{"compound": "hexagonal V4ZnC2P", "space_group": "P-6m2", "method": "DFT-HSE06", "volume [Å3/atom]": 11.3}
{"compound": "monoclinic Rb4RuO4", "space_group": "C2/m", "system": "strained +3.38% in shear between [100] and [010]", "method": "DFT-HSE06", "remark": "without LO-TO splitting", "highest Γ-point phonon frequency [cm⁻¹]": 716}
{"compound": "CGe2", "space_group": "I41/amd", "method": "DFT-HSE06", "DOS within ~0.2 eV of EF [states/eV per atom]": 0.057}
{"compound": "tetragonal NbPtAl2", "space_group": "P4/mmm", "system": "uniaxially strained by +1.5% along [001]", "method": "DFT-HSE06", "remark": "without LO-TO splitting", "highest Γ-point phonon frequency [cm⁻¹]": 343}
{"compound": "SnGe7", "space_group": "P3m1", "method": "DFT-r2SCAN", "volume [Å3/atom]": 24.3}
{"compound": "Heusler NbRu2Al", "system": "uniaxial strain ∥ [111]: +1.5%, transverse dimensions constant", "method": "DFT-HSE06", "remark": "without LO-TO splitting", "highest Γ-point phonon frequency [cm⁻¹]": 308}
{"compound": "tetragonal ordered CsCaAs0.5P0.5", "space_group": "P4mm", "method": "DFT-PBEsol", "G_VRH [GPa]": 11.98, "aggregate Young's modulus Y (VRH) [GPa]": 30.60, "stiffness matrix element C11 [GPa]": 47.67, "stiffness matrix element C12 [GPa]": 7.78, "stiffness matrix element C13 [GPa]": 14.84}
{"compound": "NiAs-type aluminium arsenide", "system": "uniaxially strained by +2% along [0001]", "lab value": "unstrained AlAs (zinc blende, F-43m): highest zone-centre phonon = 363 cm⁻¹ (Raman)", "method": "GFN1-xTB (tight binding)", "remark": "doubtful: it relaxed to a cell whose proportions differ from the given one's by over 8%; without LO-TO splitting", "highest Γ-point phonon frequency [cm⁻¹]": 276}